Calculated properties

Compound; Space group; Functional; Remark; Result; lab value
TlIn3As4; P3m1; GFN1-xTB (tight binding); -; "G_VRH 15.93 GPa; Young's modulus (Voigt–Reuss–Hill average) 43.13 GPa; elastic stiffness constant C11 71.89 GPa; elastic stiffness constant C12 39.48 GPa; elastic stiffness constant C13 32.82 GPa; elastic stiffness constant C33 88.10 GPa"; -
Hg2SSe; P3m1; LDA; doubtful; "G_VRH 14.57 GPa; Young's modulus (Voigt–Reuss–Hill average) 40.50 GPa; elastic stiffness constant C11 81.16 GPa; elastic stiffness constant C12 55.89 GPa; elastic stiffness constant C13 45.73 GPa; elastic stiffness constant C33 95.10 GPa"; -
Cd3Mg3SSe5; P3m1; MACE-MPA-0+D3(BJ) (machine-learned potential); -; "G_VRH 13.57 GPa; Young's modulus (Voigt–Reuss–Hill average) 37.14 GPa; elastic stiffness constant C11 66.87 GPa; elastic stiffness constant C12 42.53 GPa; elastic stiffness constant C13 32.64 GPa; elastic stiffness constant C33 74.80 GPa"; -
MgTl2C2; P-3m1; PET-OMAD-S (machine-learned potential); -; "G_VRH 16.98 GPa; Young's modulus (Voigt–Reuss–Hill average) 46.70 GPa; elastic stiffness constant C11 133.3 GPa; elastic stiffness constant C12 68.49 GPa; elastic stiffness constant C13 44.40 GPa; elastic stiffness constant C33 55.99 GPa"; -
Sn2GeSiO8; C2/m; SevenNet-l3i5 (machine-learned potential); -; "G_VRH 102.9 GPa; Young's modulus (Voigt–Reuss–Hill average) 259.9 GPa; ω_max(Γ) of the simulation cell 812.6 cm⁻¹; ΔE vs. P2/m order -10.86 meV per atom; Poisson's ratio (Voigt–Reuss–Hill average) 0.263; polycrystalline longitudinal sound velocity 7.273 km/s"; -
Al2PAs; P-4m2; PBEsol; -; "G_VRH 42.47 GPa; Young's modulus (Voigt–Reuss–Hill average) 108.1 GPa; elastic stiffness constant C11 144.6 GPa; elastic stiffness constant C12 33.52 GPa; elastic stiffness constant C13 60.14 GPa"; -
Y4ZnAs4O; P-43m; SevenNet-0 (machine-learned potential); -; "G_VRH 31.93 GPa; Young's modulus (Voigt–Reuss–Hill average) 81.43 GPa; elastic stiffness constant C11 88.61 GPa; elastic stiffness constant C12 46.16 GPa; elastic stiffness constant C44 42.00 GPa"; -
gallium monophosphide; -; PBE+D3; -; "G_VRH 51.46 GPa; Young's modulus (Voigt–Reuss–Hill average) 126.9 GPa; elastic stiffness constant C11 126.9 GPa; elastic stiffness constant C12 55.57 GPa; elastic stiffness constant C44 65.81 GPa"; shear modulus 55.3 GPa (isotropic average of measured elastic constants), Young's modulus 142 GPa, C11 141.2 GPa (cubic ZnS structure), C12 62 GPa (zincblende, 300 K), C44 70.47 GPa (single crystal, 300 K)
YCo4Ni; P-6m2; SevenNet-0 (machine-learned potential); -; "G_VRH 50.68 GPa; Young's modulus (Voigt–Reuss–Hill average) 136.4 GPa; elastic stiffness constant C11 198.9 GPa; elastic stiffness constant C12 116.8 GPa; elastic stiffness constant C13 111.2 GPa; elastic stiffness constant C33 260.6 GPa"; -
Hf3Mo2N5; R-3m; PET-OMat-S (machine-learned potential); -; "G_VRH 91.37 GPa; Young's modulus (Voigt–Reuss–Hill average) 246.2 GPa; elastic stiffness constant C11 382.6 GPa; elastic stiffness constant C12 262.3 GPa; elastic stiffness constant C13 169.9 GPa; elastic stiffness constant C33 445.7 GPa"; -
lonsdaleite germanium; -; optB86b-vdW; -; "G_VRH 40.71 GPa; Young's modulus (Voigt–Reuss–Hill average) 100.0 GPa; elastic stiffness constant C11 120.2 GPa; elastic stiffness constant C12 35.03 GPa; elastic stiffness constant C13 24.91 GPa; elastic stiffness constant C33 142.0 GPa"; Ge (Fd-3m): shear modulus 54.8 GPa, Young's modulus 128 GPa
strontium zirconium trioxide; P4/mbm; rigid-ion Morse (force field); -; "G_VRH 98.87 GPa; Young's modulus (Voigt–Reuss–Hill average) 246.7 GPa; ΔE (vs. Pnma phase) 6.22 meV per atom; Poisson's ratio (Voigt–Reuss–Hill average) 0.248; polycrystalline longitudinal sound velocity 7.433 km/s; transverse acoustic velocity vT in polycrystalline form 4.305 km/s"; "SrZrO3 (Pnma): Poisson's ratio 0.25; SrZrO3 (perovskite, Pnma): Young's modulus 170 GPa"
In2NSb; P-4m2; PET-MAD-S 1.6 (machine-learned potential); -; "G_VRH 19.11 GPa; Young's modulus (Voigt–Reuss–Hill average) 52.62 GPa; elastic stiffness constant C11 90.10 GPa; elastic stiffness constant C12 63.85 GPa; elastic stiffness constant C13 59.95 GPa; elastic stiffness constant C33 92.08 GPa"; -
NiPd; P4mm; MEAM (force field); -; "G_VRH 65.81 GPa; Young's modulus (Voigt–Reuss–Hill average) 176.8 GPa; ω_max(Γ) of the simulation cell 266.4 cm⁻¹; E_rel (reference: P4/mmm ordering, 22% unlike pairs) -8.989 meV per atom; Poisson's ratio (Voigt–Reuss–Hill average) 0.343; polycrystalline longitudinal sound velocity 5.114 km/s"; -
V3CN2; C2/m; GFN1-xTB (tight binding); -; "G_VRH 92.02 GPa; Young's modulus (Voigt–Reuss–Hill average) 237.5 GPa; Poisson's ratio (Voigt–Reuss–Hill average) 0.291; polycrystalline longitudinal sound velocity 7.019 km/s; transverse acoustic velocity vT in polycrystalline form 3.813 km/s; elastic-constant Debye temperature TD 622.2 K"; -
KSbN2O8; R-3; PET-OMat-S (machine-learned potential); -; "G_VRH 32.19 GPa; Young's modulus (Voigt–Reuss–Hill average) 76.91 GPa; elastic stiffness constant C11 125.3 GPa; elastic stiffness constant C12 25.84 GPa; elastic stiffness constant C13 21.65 GPa; elastic stiffness constant C33 41.41 GPa"; -